TaIr2Ga (space group P4/mmm) by DFT (r2SCAN) → in-plane ρ0 × λ (⊥ c) 8.778 10⁻¹⁶ Ω m², ρλ along the c-axis 11.42 10⁻¹⁶ Ω m²
Ga5AlN6 (space group P3m1) by DFT (r2SCAN) → a 3.165 Å, unit cell dimension c 15.51 Å, calculated density 5.671 g cm⁻³, mean nearest-neighbor separation 1.931 Å
K2RbSc3Te6 (space group Cm) by PET-OMat-S (machine-learned potential) → vt (polycrystal) 1.963 km s⁻¹, elastic Debye temperature θD 200.9 K
Ti3Pt (space group Pm-3n), pressurized to 3 GPa by DFT (r2SCAN) (remark: without LO-TO splitting) → highest phonon wavenumber at q = 0 (without LO–TO splitting) 315 1/cm
ZrCuAg2 (space group I4/mmm) by BEEF-vdW → near-Fermi-level density of states (DOS, window half-width ≈ 0.2 eV) 0.695 states/eV per atom, Fermi velocity averaged over the Fermi surface 3.457 10⁵ m/s
Ba2SrIn2P4 (space group C2/m) by SOGGA → ΔHf -0.78 eV per atom
Ni4PdPt3 (space group I4/mmm) by DFT (r2SCAN) → ΔHf -0.10 eV per atom
NaTlSeTe (space group I212121), lattice fixed to that of NaInSeTe by DFT (PBEsol) (remark: without LO-TO splitting) → highest phonon wavenumber at q = 0 (without LO–TO splitting) 205 1/cm
Cs2KNaOI2 (space group Immm) by HLE16 → electron effective mass 0.50 mₑ
beta-Ga2O3 (space group C2/m), -1% uniaxial strain along [010] by DFT (PBEsol) (remark: without LO-TO splitting) → highest phonon wavenumber at q = 0 (without LO–TO splitting) 737 1/cm; vs measured: Ga2O3 (C2/m): highest zone-centre phonon 767 cm⁻¹ (at room temperature, by Raman scattering, on a single crystal)
ordered In0.8Ga0.2P0.8Sb0.2 (space group R3m) by DFT (PBEsol) → ΔHf -0.15 eV per atom
LaCo2Ga2 (space group I4/mmm) by DFT (r2SCAN) → near-Fermi-level density of states (DOS, window half-width ≈ 0.2 eV) 0.467 states/eV per atom
BaCaScNbO6 (space group F-43m) by AK13 → calculated bandgap energy 3.33 eV
Fe4Ir (space group I4/m) by DFT (r2SCAN) → ΔHf -0.13 eV per atom
MgZr3Au2NiAl2 (space group Amm2) by DFT (PBEsol) → elastic Debye temperature θD 330.8 K
Ba3Ti2O7 (space group I4/mmm) by hybrid DFT (HSE06) → calculated density 6.070 g cm⁻³, mean nearest-neighbor separation 2.168 Å, a 3.992 Å, unit cell dimension c 21.28 Å, mean first-shell distance ⟨R⟩ for the Ba site 2.803 Å
α-elemental boron, ε_[11-20] = +2.25%, uniaxial by DFT (PBEsol) (remark: without LO-TO splitting) → highest phonon wavenumber at q = 0 (without LO–TO splitting) 1171 1/cm
ordered Sc0.6In0.4N (space group Immm) by DFT (LDA) → calculated lowest direct band-gap energy E_dir 1.053 eV
NaLiCdTiO4 (space group I-4), biaxially strained by +3% in the (001) plane by DFT (PBEsol) → lowest Γ-point phonon frequency excluding acoustic modes (imaginary reported as negative) 128.1 1/cm, ε∞ (isotropic average) 3.669, orientationally averaged refractive index in the long-wavelength limit 1.916, double refraction (ne − no) 0.032
MgSc2ZrO (space group P4/mmm) by hybrid DFT (HSE06) → bulk elastic modulus 102 GPa
Co8Sn (space group I4/mmm) by DFT (LDA) (remark: doubtful: it includes the strain energy of another functional's geometry) → ΔHf 0.10 eV per atom
NaAg3ZrSe4 (space group P-43m) by r²SCAN0 → calculated lowest direct band-gap energy E_dir 3.580 eV
tungsten monoboride (WB) (space group I41/amd), lattice fixed to that of VB by DFT (r2SCAN) → calculated bandgap energy 0.00 eV; vs measured: unstrained WB (I41/amd): band gap 0 eV (a metal, no gap)
ordered PrCuGe0.5Sn0.5 (space group P-6m2) by DFT (r2SCAN) → near-Fermi-level density of states (DOS, window half-width ≈ 0.2 eV) 1.962 states/eV per atom, spin polarization ratio near the Fermi energy 87.66 %, largest atomic spin magnetic moment 2.253 μB
Na2MoBr6 (space group R-3), ε_[11-20] = -3%, uniaxial by hybrid DFT (HSE06) → largest atomic spin magnetic moment 1.658 μB
InGa4BSb6 (space group P3m1) by PET-MAD-S 1.6+D3(BJ) (machine-learned potential) → bulk elastic modulus 54 GPa
TiAl4 (space group I4/m) by DFT (r2SCAN) → calculated bandgap energy 0.00 eV
ordered Mg0.25Zn0.75S0.25Se0.75 (space group Cm) by DFT (r2SCAN) → lowest Γ-point phonon frequency excluding acoustic modes (imaginary reported as negative) 58.15 1/cm
ordered TiS0.5Se1.5 (space group Pm), ε_[100] = +3%, uniaxial by BEEF-vdW → near-Fermi-level density of states (DOS, window half-width ≈ 0.2 eV) 0.252 states/eV per atom, energy difference ΔE with respect to the unstrained lattice 0.367 meV per atom, σ (uniaxial, tension positive) 0.321 GPa
InGaS2 (space group I4/mcm) by DFT (r2SCAN) (remark: doubtful) → lowest Γ-point phonon frequency excluding acoustic modes (imaginary reported as negative) -62.53 1/cm
Hf2MoIn (space group P4/mmm) by DFT (r2SCAN) → average volume per atom 20.0 Å³/atom
Li3IrO4 (space group Cmmm) by DFT (r2SCAN) (remark: not the ground state; without LO-TO splitting) → highest phonon wavenumber at q = 0 (without LO–TO splitting) 714 1/cm